ErCo2B2 in I4/mmm, No. 139 by GGA-PBE → volume 11.5 Å³/atom
Ba2Fe2O5 in I4/mmm, No. 139, element: Fe by PBEsol+U+V → mean U by linear response 6.53 eV, mean V to the ligands by linear response 1.45 eV, d share of the valence-band top by PBEsol+U+V 8 %
Cs2VP2 in Ibam, No. 72 by r²SCAN → computed band gap 0.00 eV
HfCuGe2 in P4/nmm, No. 129 by r²SCAN → shear modulus 77.3 GPa, Young's modulus 194 GPa
SrCr2O4 in P2_1/m, No. 11 by r2SCAN+U → net moment 0.00 μB/atom
SrMnSbAs in Imm2, No. 44 by r²SCAN → density 5.46 g/cm³, energy above competing phases 1 meV/atom, cohesive energy 3.49 eV/atom, states at Fermi level 0.03 per eV per atom
MgSc3N3 in Pm-3m, No. 221 by GGA-PBE → density 3.70 g/cm³, energy above competing phases 415 meV/atom, cohesive energy 5.46 eV/atom, states at Fermi level 0.09 per eV per atom
Tl2PtS2 in Pbam, No. 55 by r²SCAN → energy of formation -0.46 eV/atom
WTcCl7 in C2/m, No. 12 by r2SCAN+U+rVV10 → energy of formation -1.00 eV/atom
ThOS in P4/nmm, No. 129 by HSE → computed band gap 2.00 eV; vs lab value: optical gap = 2.22 eV (at an unstated temperature, by optical absorption, on a single crystal)
K2SnBr6 in Pc, No. 7 by GGA-PBEsol → energy of formation -1.12 eV/atom; vs lab value: K2SnBr6 (phase not stated): formation enthalpy = -1218 kJ/mol, or -1.4026 eV/atom (298 K)
ScHfAu in F-43m, No. 216 by GGA-PBE → density 9.84 g/cm³, energy above competing phases 376 meV/atom, cohesive energy 4.70 eV/atom, states at Fermi level 1.12 per eV per atom
Bi3O3SF in Cmc2_1, No. 36 by r2SCAN+rVV10 → volume 16.4 Å³/atom
MgIr2 in Fd-3m, No. 227 by r²SCAN → volume 16.3 Å³/atom; vs lab value: MgIr2 (P63/mmc): volume = 16.17 Å³/atom (diffraction)
RhBO3 in R-3c, No. 167 by r²SCAN → net moment 0.00 μB/atom
LiGeP in P6_3mc, No. 186 by rev-vdW-DF2 → density 3.23 g/cm³